First-principles data

Sr2ZrSnO6 [I4/m, No. 87] was studied in PBE0@PBE, where its theoretical band gap equals 6.8 eV. Within DFT-PBEsol, MgRuP2 [R3m, No. 160] is found to have a volume of 20 Å³/atom. Within DFT (LDA), a 2D sheet of SnO (remark: without LO-TO splitting) is found to have a top optical phonon of 540 cm-1. TiYAl2O6 [P-3m1, No. 164] was studied in SevenNet-0 (machine-learned potential), where its lowest optical phonon at the zone centre (negative if imaginary) equals 106.8 cm⁻¹. Cu2AuIn2 [P3m1, No. 156] was studied in DFT-PBEsol, where its energy of formation equals -0.1 eV/atom. Within WC, Li2VSe2 [P-4m2, No. 115] is found to have a density of states within about 0.2 eV of the Fermi level of 0.435 states/eV per atom, a spin polarisation near the Fermi level of 98.18 % and a largest spin moment on one atom of 2.338 μB. Within RPBE, SrMgNb2O6 [P4/mmm, No. 123] is found to have a density of states within about 0.2 eV of the Fermi level of 0.313 states/eV per atom. cubic GeTe [Fm-3m, No. 225] (biaxially strained by -3% in the (001) plane) was studied in DFT-PBE, where its volume equals 26 Å³/atom. In experiments on unstrained GeTe (Fm-3m), the volume is 27.16 Å³/atom (diffraction). Sr2RuNbO6 [P4/mmm, No. 123] (ε_[001] = +2%, uniaxial) was studied in DFT-PBE, where its net moment equals 0.1 μB/atom. Within optB88-vdW, CuIn3 [I4/mmm, No. 139] (lattice parameters set to AgIn3 values) is found to have a density of states within about 0.2 eV of the Fermi level of 0.446 states/eV per atom and a mean Fermi velocity of 12.32 10⁵ m/s. Within DFT-PBE, Mn5NiSnGe [Amm2, No. 38] is found to have a net moment of 1.1 μB/atom. TiVGe4 [F222, No. 22] (biaxially strained by -2.4% in the (001) plane) was studied in DFT-PBEsol, where its longest distance from V to its first shell of neighbours equals 2.757 Å and its strain normal to the (001) plane equals 1.218 %. AuInTe2 [I4/mcm, No. 140] was studied in DFT (LDA) (remark: doubtful: it includes the strain energy of another functional's geometry), where its energy of formation equals 0.2 eV/atom. Hf4ZrC2N3 [Imm2, No. 44] was studied in DFT-PBE, where its volume equals 12 Å³/atom. Al3BN4 [P-43m, No. 215] (+3.6% biaxial (001) strain at constant perpendicular cell length) was studied in DFT-PBEsol, where its hole mass (harmonic mean over directions) equals 0.767 m_e, its energy relative to the unstrained cell equals 35.87 meV/atom and its mean in-plane stress, positive in tension equals 16.30 GPa. TiTaC2 [R3m, No. 160] (biaxially strained by -1% in the (0001) plane) was studied in PET-MAD-S 1.6 (machine-learned potential), where its energy relative to the unstrained cell equals 2.819 meV/atom and its mean in-plane stress, positive in tension equals -3.437 GPa. L12 AuCu3 (at 8 gigapascals) was studied in PW91, where its theoretical band gap equals 0.0 eV. As measured, AuCu3 (Pm-3m) at ambient pressure has a band gap of 0 eV (a metal, no gap). Within DFT-PBE, Mg2Cd2SeTe3 [Amm2, No. 38] is found to have a hole mass (harmonic mean over directions) of 0.282 m_e, a shear modulus (Hill average) of 13.37 GPa and a Young's modulus (Hill average) of 35.74 GPa. Within SevenNet-l3i5 (machine-learned potential), Hf4PtMg [C2/m, No. 12] (remark: without LO-TO splitting) is found to have a top optical phonon of 243 cm-1. MnFePtNi [Pmmm, No. 47] (biaxially strained by +1.5% in the (010) plane) was studied in DFT-PBEsol (remark: not the ground state), where its density of states within about 0.2 eV of the Fermi level equals 1.213 states/eV per atom, its spin polarisation near the Fermi level equals 27.83 %, its largest spin moment on one atom equals 2.682 μB, its energy relative to the unstrained cell equals 4.938 meV/atom and its mean in-plane stress, positive in tension equals 3.900 GPa. W3HfSi5 [Cm, No. 8] was studied in MACE-MPA-0 (machine-learned potential), where its lowest optical phonon at the zone centre (negative if imaginary) equals 84.83 cm⁻¹. Within DFT-PBEsol, AlMo3 [R-3m, No. 166] is found to have a lattice constant a of 8.797 Å, a lattice constant c of 2.704 Å, a density of 8.654 g/cm³ and a mean distance to the nearest neighbour of 2.695 Å. Experiment gives AlMo3 (Pm-3n) a density of 8.2 g/cm³. ordered Ge0.375Si0.625 [P3m1, No. 156] (biaxially strained by -0.5% in the (0001) plane) was studied in DFT-PBEsol, where its lowest optical phonon at the zone centre (negative if imaginary) equals 60.98 cm⁻¹. W2Sn2S6TeSe [P3m1] was studied in rVV10, where its energy of formation equals -0.3 eV/atom. MgMn2Se4 [Fd-3m, No. 227] (antiferromagnetic order between adjacent (001) planes) was studied in DFT (LDA), where its density equals 5.358 g/cm³ and its mean distance to the nearest neighbour equals 2.441 Å. Within PW91, ScV2N2Br [P-6m2, No. 187] is found to have a volume of 13 Å³/atom. Within PBE+D3(BJ), ZnSnO3 [R32, No. 155] (at 15 gigapascals) is found to have a volume of 11 Å³/atom. Mn2CoGaN [P4/mmm] was studied in PET-OMat-S (machine-learned potential), where its lowest optical phonon at the zone centre (negative if imaginary) equals 98.39 cm⁻¹. Al2ScInN4 [P2/m, No. 10] was studied in DFT-r2SCAN, where its lattice constant a equals 5.258 Å, its lattice constant b equals 3.062 Å, its lattice constant c equals 5.333 Å, its density equals 5.524 g/cm³, its mean distance to the nearest neighbour equals 2.112 Å and its β of the conventional cell equals 109.2 °. Rb4CdAsP [R3m, No. 160] was studied in DFT-PBEsol (remark: without LO-TO splitting), where its top optical phonon equals 330 cm-1. B27 FeB (biaxially strained by -1.6% in the (001) plane) was studied in BLYP, where its density of states within about 0.2 eV of the Fermi level equals 0.805 states/eV per atom, its spin polarisation near the Fermi level equals -76.40 % and its largest spin moment on one atom equals 1.156 μB. In the lab, unstrained FeB (Pnma) shows an ordered moment of 1.1 μB (for Fe, 4 K, magnetisation). Cs2SrZnBr6 [I4/m] was studied in PBE+D3 (remark: doubtful), where its hole mass (harmonic mean over directions) equals 1.562 m_e.